r2SCAN gives MnCu₂Ga (#123) (remark: not the ground state) a calculated E_gap of 0.0 eV. PBEsol predicts that CaN₆ (#70) (-1.2% biaxial strain in the (100) plane) has an energy difference ΔE with respect to the unstrained lattice of 1.144 meV atom⁻¹ and an average in-plane stress (σ_xx + σ_yy)/2 (tensile > 0) of -0.997 GPa. MACE-MPA-0 (machine-learned potential) predicts that RbAsI₄O₁₂ (#5) (remark: without LO-TO splitting) has a top zone-centre optical mode of 776 cm-1. PBEsol predicts that La₄AsTe₃ (#65) has a V/N of 32 Å3/atom. HSE06+BSE predicts that K₃Mg₂F₇ (#139) (-2% biaxial strain in the (001) plane) has a ground-state direct-exciton binding energy of 2.014 eV, a lowest optically allowed excitonic transition energy of 7.406 eV and a refractive index at 589 nm including excitonic effects of 1.471. PBEsol predicts that RhPb₂ (#225) has a density of states within about 0.2 eV of the Fermi energy of 0.504 states/eV per atom, a ⟨v_F⟩ of 7.349 10⁵ m/s, a G_Hill of 25.41 GPa, a VRH Young's modulus of 69.56 GPa, a single-crystal elastic constant C11 of 135.4 GPa and a single-crystal elastic constant C12 of 64.84 GPa. HSE06+D3 predicts that C14H12N2O4 (P-1) (+1.6% biaxial strain in the (001) plane) has a unit cell dimension a of 3.905 Å, a b-axis lattice constant of 8.994 Å, a lattice parameter c of 9.439 Å, a ρ_calc of 1.484 g/cm3, a mean NN distance of 1.131 Å and a minimum first-shell distance around O of 1.049 Å. Experiment gives C14H12N2O4 (P-1) a = 3.804, b = 8.874, c = 9.876 Å (single crystal, 150 K, single-crystal diffraction, on the paper's own axes). SOGGA gives C₁₀H₁₀Cl₆IN₂P (#12) (remark: doubtful) a directional harmonic mean hole mass ⟨1/m_h*⟩⁻¹ of 1.960 m₀. PBEsol predicts that Nb₄ZrC₄ (#87) has a V/N of 13 Å3/atom. AM05 gives VRuCoPd (#47) a density of states within about 0.2 eV of the Fermi energy of 0.873 states/eV per atom and a ⟨v_F⟩ of 3.215 10⁵ m/s. HSE06 predicts that CdAl₂O₄ (#160) (remark: doubtful: the cell is unstable against strain in DFT) has a single-crystal elastic constant C11 of 297.2 GPa, a single-crystal elastic constant C12 of 139.5 GPa, a single-crystal elastic constant C13 of 119.1 GPa, a single-crystal elastic constant C33 of 345.7 GPa and a single-crystal elastic constant C44 of -29.25 GPa. PET-MAD-S 1.6 (machine-learned potential) predicts that Rb₂NbI₆ (#225) (remark: without LO-TO splitting) has a top zone-centre optical mode of 175 cm-1. SevenNet-0 (machine-learned potential) predicts that CdAl₂HfO₆ (#187) has an enthalpy of formation of -2.2 eV per atom. PBEsol gives Ta₄TiPt₃ (#65) a density of states within about 0.2 eV of the Fermi energy of 0.738 states/eV per atom. HSE06 predicts that Sr₂ZrTaO₆ (#225) has a softest optical mode frequency at q = 0 (negative if unstable) of -122.2 cm-1. SevenNet-0 (machine-learned potential) predicts that Ta₂VPd₁₂ (#87) has a single-crystal elastic constant C44 of 62.07 GPa, a VRH Poisson's ratio of 0.410, a longitudinal acoustic velocity (polycrystalline average) of 4.324 km/s, a polycrystalline shear wave velocity of 1.692 km/s and a Debye characteristic temperature from elastic data of 229.4 K.